* Y2MnAsO8 in I-4m2, (100) surface, 3.5 Å film: r2SCAN+rVV10 ionization energy 5.9 eV
* InMnI₃, (110) film, thickness: approx. 8 Å, indexing: ordered cell: HSE12 (remark: not the ground state) ionization energy 6.5 eV
* Ge₃Se₂Te (010) in P2₁/m, monoclinic, t_film = 8.1 Å: PBEsol ionization energy 4.7 eV
* In4P3As in R3m, (11-20) surface, 10.5 Å film: HSE06 ionization energy 5.5 eV
* TlInF₃ (110) in C2/m, monoclinic, t_film = 12.5 Å: r2SCAN ionization energy 6.0 eV
* Cu₂ZnO₃ (100) in Pmmn, orthorhombic, t_film = 7.8 Å: r2SCAN+rVV10 ionization energy 4.8 eV
* SnO2 in Pnma, (001) surface, 16.9 Å film: MVS ionization energy 8.6 eV; vs lab value: SnO2 (rutile, P42/mnm): ionisation energy = 8.5 eV
* scheelite-type LiBiF₄ (101), t_film = 14.3 Å: SCAN+rVV10 ionization energy 7.3 eV
* Cu₂GeSe₃ (copper germanium selenide) in Cmc2₁, orthorhombic, (110) face, t_film = 11.7 Å: LDA+U ionization energy 5.4 eV
* Ag₂In₂GeO₆ (010) in C2/m, monoclinic, t_film = 9.5 Å: PBEsol ionization energy 4.6 eV
* La₂OS₂ (010) in Cmc2₁, orthorhombic, t_film = 15.3 Å: HSE06 ionization energy 5.3 eV
* 2H-tungsten disulfide in P6₃/mmc, hexagonal, sheet, 4 layers thick: r2SCAN+D3(BJ) ionization energy 5.3 eV; vs lab value: WS2 (R3m): ionisation energy = 5.74 eV (film, 1 layer)
* K₃H₂F (100) in Immm, orthorhombic, t_film = 3.9 Å: PBEsol ionization energy 3.6 eV
* YBr₃ (yttrium bromide) in R3̄, rhombohedral, sheet, 2 layers thick: HISS ionization energy 8.8 eV
* ordered Sn₀.₅Ge₀.₅Se, sheet: LDA ionization energy 4.5 eV
* ZnPSeS₂ in C2/m, monoclinic, sheet, 2 layers thick: r2SCAN+D3(BJ) ionization energy 6.1 eV